{"formula": "AlSiCN", "sg": "P3m1", "case": "under biaxial strain of +2.4% in the (0001) plane, other dimensions fixed", "xc": "LDA", "calculated direct gap Eg,dir [eV]": 3.983}
{"formula": "stannous iodide", "sg": "R-3m", "xc": "RPA@r2SCAN", "formation energy [eV atom⁻¹]": -0.67, "experimental value": "SnI2 (C2/m): formation enthalpy -144 kJ/mol, or -0.4975 eV/atom (298 K)"}
{"formula": "K3MgCuBiO6", "sg": "C2", "xc": "MS1", "remark": "doubtful", "direction-averaged hole mass mh (harmonic mean) [mₑ]": 6.247}
{"formula": "Y2In2AlN5", "sg": "R-3m", "xc": "HSE", "V/N [Å3/atom]": 12.4}
{"formula": "In2Al3As2Sb3", "sg": "Imm2", "xc": "HSE", "conduction-band effective mass [mₑ]": 0.09}
{"formula": "Li2BaS2", "sg": "I4/mmm", "xc": "PBEsol+D3", "V/N [Å3/atom]": 19.4}
{"formula": "AuSnBi", "sg": "P3m1", "xc": "HSE", "DOS within ~0.2 eV of EF [states/eV per atom]": 0.409, "mean Fermi speed [10⁵ m/s]": 11.35}
{"formula": "In3Ga2As5", "sg": "R3m", "case": "+1.5% biaxial strain in the (0001) plane", "xc": "GGA-PBEsol", "lowest Γ-point phonon frequency excluding acoustic modes (imaginary reported as negative) [cm^-1]": 33.06}
{"formula": "In2PdNi", "sg": "P4/mmm", "xc": "vdW-DF2", "formation energy [eV atom⁻¹]": -0.10}
{"formula": "Ir5Al4Ge", "sg": "P4/mmm", "case": "+2% [110] uniaxial strain", "xc": "HSE", "V/N [Å3/atom]": 13.7}
{"formula": "ZnIn2S2Se2", "sg": "P1", "case": "under 4 GPa", "xc": "r2SCAN+SOC", "V/N [Å3/atom]": 23.6}
{"formula": "MgSm2Y", "sg": "P4mm", "xc": "GGA-PBEsol", "remark": "doubtful", "V/N [Å3/atom]": 30.6}
{"formula": "ZnAlNO", "sg": "Pca21", "xc": "r²SCAN", "V/N [Å3/atom]": 11.0}
{"formula": "Tl2SnTe", "sg": "I-42d", "xc": "r²SCAN", "remark": "without LO-TO splitting", "top zone-centre optical mode [cm^-1]": 160}
{"formula": "Y3FeSb", "sg": "Pm-3m", "xc": "GGA-PBEsol", "ρ [g/cm³]": 5.857, "unit-cell parameter a [Å]": 5.013, "mean distance between the Y site and its first-shell neighbors [Å]": 2.506}
{"formula": "HfTa2W3C6", "sg": "P4mm", "case": "constrained to the HfTa2Nb3C6 lattice", "xc": "r²SCAN", "DOS within ~0.4 eV of EF [states/eV per atom]": 0.403}
{"formula": "scandium sesquiselenide", "sg": "Immm", "xc": "GGA-PBEsol", "ΔE (vs. R-3 phase) [meV per atom]": 5.30}
{"formula": "HfCo2Cu", "sg": "P4/mmm", "xc": "BEEF-vdW", "formation energy [eV atom⁻¹]": -0.19}
{"formula": "V6GeSn5", "sg": "P3m1", "xc": "HSE", "remark": "doubtful", "calculated band gap [eV]": 0.00}
{"formula": "Pd8TeS", "sg": "P-4", "case": "under biaxial strain of -0.8% in the (001) plane", "xc": "CHGNet 0.3.0 (machine-learned potential)", "lowest Γ-point phonon frequency excluding acoustic modes (imaginary reported as negative) [cm^-1]": 40.80}
{"formula": "CuAu-ordered GaAlN2", "sg": "P-4m2", "case": "at 16 GPa", "xc": "GGA-PBEsol", "conduction-band effective mass [mₑ]": 0.37}
{"formula": "ThSeF2", "sg": "Pmmn", "xc": "GGA-PBEsol", "formation energy [eV atom⁻¹]": -3.23}
{"formula": "ZrAuAl", "sg": "Cmcm", "xc": "r²SCAN", "unit-cell parameter a [Å]": 4.433, "lattice parameter b [Å]": 7.670, "lattice parameter c [Å]": 6.497, "ρ [g/cm³]": 9.476, "average nearest-neighbor distance ⟨dNN⟩ [Å]": 2.715, "average distance from Zr to its 14 nearest neighbors [Å]": 3.061}
{"formula": "MgO2", "sg": "Pa-3", "xc": "GGA-PBEsol", "calculated band gap [eV]": 3.95, "experimental value": "MgO2 (Pa-3): optical gap 4.41 eV (nanostructure, UV-Vis absorption)"}
{"formula": "ScGaAlN3", "sg": "P63mc", "xc": "GGA-PBEsol", "elastic stiffness constant C13 [GPa]": 115.1, "elastic stiffness constant C33 [GPa]": 275.6, "elastic stiffness constant C44 [GPa]": 58.95, "Poisson's ratio νH in the Hill approximation": 0.313, "speed of sound (longitudinal, polycrystalline) [km s⁻¹]": 7.986, "polycrystalline transverse sound velocity [km s⁻¹]": 4.165}
{"formula": "In3NPSb", "sg": "P3m1", "xc": "GGA-PBEsol", "ρ [g/cm³]": 5.793, "average nearest-neighbor distance ⟨dNN⟩ [Å]": 2.405, "unit-cell parameter a [Å]": 4.025, "lattice parameter c [Å]": 10.44, "mean distance between the In site and its first-shell neighbors [Å]": 2.499}
{"formula": "Cd3Se2Te", "sg": "Imm2", "xc": "Stillinger-Weber (force field)", "lowest Γ-point phonon frequency excluding acoustic modes (imaginary reported as negative) [cm^-1]": 74.41}
{"formula": "monoclinic HfO2", "sg": "P21/c", "case": "+3% uniaxial strain along [001], other dimensions held", "xc": "HSE12", "calculated band gap [eV]": 6.21, "experimental value": "unstrained HfO2 (monoclinic, P21/c): band gap 5.8 eV"}
{"formula": "LiCaAs", "sg": "P4/nmm", "xc": "GGA-PBEsol", "conduction-band effective mass [mₑ]": 0.20}
{"formula": "Zr2N2O", "sg": "I4/mmm", "case": "under biaxial strain of -0.8% in the (001) plane", "xc": "LAK", "E_strain [meV per atom]": 1.686, "average in-plane stress (tensile positive) [GPa]": -1.648}
{"formula": "CsCl-type TiCo", "xc": "LDA", "remark": "doubtful", "V/N [Å3/atom]": 12.2}
{"formula": "CaIn4Sb2", "sg": "R-3m", "xc": "PET-OMAD-S (machine-learned potential)", "formation energy [eV atom⁻¹]": -0.18}